Calculated properties

La3YLu2O9 in P3m1
functional: HSE06
volume: 14.7 Å³ per atom

ZnP$_2$ in R3m
functional: GGA-PBEsol
volume: 15.4 Å³ per atom
lab value: ZnP2 (P41212): volume = 19.99 Å³/atom (diffraction)

Ba$_2$ZnAl in Imm2
functional: LDA
volume: 29.3 Å³ per atom

Ni$_5$AgCu$_4$Al$_2$ in Cm
functional: MACE-MPA-0 (machine-learned potential)
volume: 12.2 Å³ per atom

KYbBr3 in Pm-3m, -0.75% biaxial strain in the (111) plane
functional: r²SCAN
volume: 34.8 Å³ per atom

Zr3Ta3Ir2 in Pmm2
functional: PET-MAD-S 1.6 (machine-learned potential)
volume: 18.2 Å³ per atom

AgInTeSe in P1, P1 order with 58% unlike pairs
functional: MACE-MPA-0 (machine-learned potential)
volume: 32.1 Å³ per atom

PbLi$_4$P$_2$ in Cmmm
functional: r2SCAN+D3(BJ)
volume: 17.4 Å³ per atom

CuAlF4 in P-43m, at 6 GPa
functional: LDA
volume: 12.0 Å³ per atom

SnZrSe$_2$Te$_2$ in Cm
functional: r2SCAN+D3(BJ)
volume: 29.6 Å³ per atom

Heusler TiFe$_2$Ga, under biaxial strain of -0.75% in the (001) plane
functional: MACE-MPA-0 (machine-learned potential)
volume: 12.4 Å³ per atom
lab value: unstrained TiFe2Ga (Fm-3m): volume = 12.54 Å³/atom (diffraction)

VAu$_3$ in Pm$\bar{3}$m
functional: MACE-MPA-0 (machine-learned potential)
volume: 17.6 Å³ per atom